First-principles data

crystal; symmetry; system; functional; remark; result; lab value
rhombohedral Zr2PdAl3; R-3m; -1.5% uniaxial strain along [1-100]; r2SCAN meta-GGA; without LO-TO splitting; highest phonon wavenumber at q = 0 (without LO–TO splitting) 466 cm^-1; -
KCu4P3; R-3m; -; SCAN+rVV10; -; D(E) averaged from about 0.2 eV below to about 0.2 eV above EF 0.430 states/eV per atom; -
tetragonal Ti2NiAu; P4mm; +2.4% biaxial strain in the (100) plane, other dimensions held; HSE06 hybrid DFT; -; "D(E) averaged from about 0.2 eV below to about 0.2 eV above EF 0.505 states/eV per atom; mean magnitude of the group velocity on the Fermi surface 4.127 10⁵ m/s; strain energy per atom 17.74 meV per atom; average of the two in-plane principal stresses (tension taken as positive) 7.428 GPa"; -
tetragonal MgTi2CSn; P4/mmm; -; HSE06 hybrid DFT; -; D(E) averaged from about 0.4 eV below to about 0.4 eV above EF 0.490 states/eV per atom; -
orthorhombic YAgCuIn; Imm2; -; r²SCAN+D3(BJ)-ATM+SOC; -; D(E) averaged from about 0.4 eV below to about 0.4 eV above EF 0.335 states/eV per atom; -
hexagonal BaZnGe; P6_3/mmc; +1.6% biaxial strain in the (0001) plane; r²SCAN+SOC; -; D(E) averaged from about 0.2 eV below to about 0.2 eV above EF 0.147 states/eV per atom; -
tetragonal RbMgBi; P4/nmm; -1.5% biaxial strain in the (110) plane; HSE06 hybrid DFT; -; average volume per atom 35.2 Å^3/atom; -
trigonal MgAs2O6; P-31m; -2.4% uniaxial strain along [11-20]; AM05; -; "strain energy per atom 5.820 meV per atom; axial stress under uniaxial loading (tensile positive) -7.226 GPa"; -
CsRb2Ir3Te6; Cm; -; r²SCAN-L; doubtful; hole eff. mass (directional harmonic avg.) 1.234 m_0; -
Al2B3As3Sb2; Imm2; at 16 GPa; MACE-MPA-0 (machine-learned potential); doubtful: it relaxed to a cell whose proportions differ from the given one's by over 8%; average volume per atom 16.7 Å^3/atom; -
hexagonal Zr3In; P6_3/mmc; -; PET-OMAD-S (machine-learned potential); -; average volume per atom 21.6 Å^3/atom; Zr3In (Pm-3m): volume = 22.18 Å³/atom (diffraction)
Ca2HgSSe2; Cmc21; -; DFT (PBEsol); without LO-TO splitting; highest phonon wavenumber at q = 0 (without LO–TO splitting) 284 cm^-1; -
cubic Li2RhGa; F-43m; -; DFT (PBEsol); -; average volume per atom 12.9 Å^3/atom; volume = 13.72 Å³/atom (diffraction)
Mg2ZrPd; P4/mmm; -; SevenNet-0 (machine-learned potential); doubtful: it relaxed to a cell whose proportions differ from the given one's by over 8%; average volume per atom 18.9 Å^3/atom; -
hexagonal HfAgIn; P6_3/mmc; -; r2SCAN meta-GGA; -; "D(E) averaged from about 0.2 eV below to about 0.2 eV above EF 0.684 states/eV per atom; free-carrier plasma energy averaged over all directions 4.856 eV; ωp (basal plane) 3.361 eV; ħω_p,c 6.940 eV; product of resistivity and electron mean free path, averaged over directions 10.79 10⁻¹⁶ Ω m²; in-plane ρλ product 21.52 10⁻¹⁶ Ω m²"; -
monoclinic BFO (BiFeO3); Pm; -; HSEsol; not the ground state; largest on-site spin moment 3.951 μB; BiFeO3 (perovskite, R3c): ordered moment = 3.7 μB (for Fe, neutron diffraction)